Computed values

formula	symmetry	method	remark	energy of formation [eV per atom]	measured
Mg2CdHg3Te6	C2	LAK	doubtful: it includes the strain energy of another functional's geometry	-0.42	-
Sc2GaAl3N6	Cm	PET-MAD-S 1.6 (machine-learned potential)	-	-1.47	-
δ-WN	P-6m2	DFT (PBEsol)	-	-0.31	formation enthalpy -24.5 kJ/mol (δ, WC-type, 298 K)
RhGe	Pnma	MACE-MPA-0 (machine-learned potential)	-	-0.57	formation enthalpy -110 kJ/mol (by direct synthesis calorimetry)
Au2CuSn3	R-3c	PET-OMAD-S (machine-learned potential)	-	-0.15	-
Sc2GaAlO6	Cm	revTPSS	doubtful: it includes the strain energy of another functional's geometry	-2.91	-
Cd8Zn4Se5S3Te4	P1	r2SCAN meta-GGA	-	-0.70	-
Ni4Si3Ge	Pm	DFT (PBE)	-	-0.45	-
Ti2HfCN2	P3m1	r2SCAN meta-GGA	-	-1.68	-
CoPtGeSi	Pmn21	DFT (PBEsol)	-	-0.53	-
Mg2Zn3O5	R3m	MACE-MPA-0+D3(BJ) (machine-learned potential)	-	-2.07	-
Li3InCo2O6	C2/m	r2SCAN meta-GGA	-	-1.76	-
Mn3Co2IrGe6	Cmmm	r2SCAN meta-GGA	doubtful: it includes the strain energy of another functional's geometry	-0.08	-
Ga2AlSb3	P3m1	DFT (PBE)	-	-0.16	-
MnFe2Ni2	I4mm	vdW-DF2	doubtful: it includes the strain energy of another functional's geometry	0.14	-
YAuPb	F-43m	revPBE	doubtful: it includes the strain energy of another functional's geometry	-0.66	-